DFT results

Calculations on an ultrathin sheet of 1T-PtSe2 (N = 3 layers) with vdW-DF-cx yield a work function of 4.8 eV.

With revPBE, we obtain for Al4Ni (0 0 1) [I4/m, tetragonal] (thickness t = 3.9 Å) a work function of 4.1 eV.

Calculations on the (110) surface of LaAlGe [I41md] (6.2 Å film) with DFT (PBE) yield a work function of 3.5 eV.

With DFT (r2SCAN), we obtain for Mo3NbW2 (1 0 0) [C2/m, monoclinic] (thickness t = 4.7 Å) a work function of 4.0 eV.

With DFT (LDA), we obtain for an ultrathin sheet of PtSTe3Ti [Pm, monoclinic] (N = 2 layers) (remark: doubtful) a work function of 4.7 eV.

With optB88-vdW, we obtain for the (010) surface of WMo [Cmmm] (9.0 Å film) a work function of 4.5 eV.

With DFT (PBE), we obtain for AuCuSn2 (0 1 0) [Imm2, orthorhombic] (thickness t = 5.2 Å) a work function of 4.4 eV.

With DFT (LDA), we obtain for an ultrathin sheet of 1T-S2Ta [P-3m1, trigonal] (N = 4 layers) a work function of 5.3 eV. Experimentally, S2Ta (P-3m1) has a work function of 5.2 eV.

Calculations on an ultrathin sheet of LaTe3 with DFT (r2SCAN) yield a work function of 5.7 eV.

With DFT (r2SCAN), we obtain for In (0 0 1) [I-43d, cubic] (thickness t = 3.9 Å) a work function of 4.4 eV. When In (tetragonal, I4/mmm) is measured, the work function is 4.12 eV.

With DFT (PBEsol), we obtain for NiSi (0 1 0) [Pmmn, orthorhombic] (thickness t = 9.8 Å) a work function of 5.0 eV. In the lab, NiSi (Pnma) shows a work function of 4.82 eV.

Calculations on a film with its surfaces parallel to the (11-20) planes of NTa (about 7 Å thick, with vanadium in place of the outermost tantalum) with DFT (LDA) yield a work function of 4.4 eV.

With DFT (LDA), we obtain for an ultrathin sheet of Fe2SSe [P4mm, tetragonal] (N = 4 layers) (remark: doubtful) a work function of 5.1 eV.

With DFT (PBE), we obtain for MoSi2-type AlAu2 (0 0 1) (thickness t = 17.5 Å) a work function of 4.9 eV.

With DFT (PBEsol), we obtain for Cs2CuNbSe4 (1 0 0) [Fddd, orthorhombic] (thickness t = 4.3 Å) a work function of 3.6 eV.

Calculations on AlTa (1 1 0) [P4/mmm, tetragonal] (thickness t = 6.0 Å) with DFT (PBE) yield a work function of 4.1 eV.

With rSCAN, we obtain for MoSi4W (1 1 0) [Cmme, orthorhombic] (thickness t = 5.9 Å) a work function of 5.0 eV.

Calculations on the (10-10) surface of MoP [P63/mmc] (11.0 Å film) with DFT (LDA) yield a work function of 5.0 eV.

With DFT (PBE), we obtain for GePd2Si (1 0 0) [P2_1, monoclinic] (thickness t = 4.9 Å) a work function of 4.4 eV.

With DFT (r2SCAN), we obtain for Ge2LaNi2 (1 0 0) [I4/mmm, tetragonal] (thickness t = 8.3 Å) a work function of 3.9 eV.

Calculations on Al4TaTi (0 1 0) [Amm2, orthorhombic] (thickness t = 5.8 Å) with DFT (r2SCAN) yield a work function of 4.3 eV.

Calculations on B2Ru (1 0 0) [Pmmn, orthorhombic] (thickness t = 8.6 Å) with DFT (PBEsol) yield a work function of 5.1 eV.

With DFT (PBEsol), we obtain for GeRu2Si (1 0 0) [P2_1, monoclinic] (thickness t = 9.5 Å) a work function of 4.7 eV.

Calculations on PTa (1 1 0) [I4_1md, tetragonal] (thickness t = 5.9 Å) with WC (remark: doubtful) yield a work function of 4.1 eV.

Calculations on the (001) surface of TaW2 [Fmmm] (20.3 Å film) with DFT (PBEsol) yield a work function of 4.9 eV.

With DFT (PBEsol), we obtain for CNTaTi (11-20) [R3m, rhombohedral] (thickness t = 4.6 Å) a work function of 4.0 eV.

Calculations on Co2NiSi6 (11-20) [P-3m1, trigonal] (thickness t = 3.8 Å) with rev-vdW-DF2 yield a work function of 4.9 eV.

With revPBE, we obtain for GeNi2Si (0 1 0) [Pmc2_1, orthorhombic] (thickness t = 17.2 Å) a work function of 3.9 eV.

Calculations on Ag3Al (1 0 0) [Pmmn, orthorhombic] (thickness t = 4.6 Å) with DFT (LDA) (remark: doubtful) yield a work function of 4.6 eV.

With DFT (PBE), we obtain for Al2CuIr (1 1 0) [Cmme, orthorhombic] (thickness t = 4.3 Å) a work function of 4.7 eV.

Calculations on a (100) film of TiIrO4 (about 10 Å thick ({110} on the underlying tetragonal axes), with Se for the outermost O) with DFT (LDA) yield a work function of 6.0 eV.

Calculations on Ni3Sn (1 0 0) [Pmmn, orthorhombic] (thickness t = 4.2 Å) with DFT (r2SCAN) yield a work function of 4.7 eV.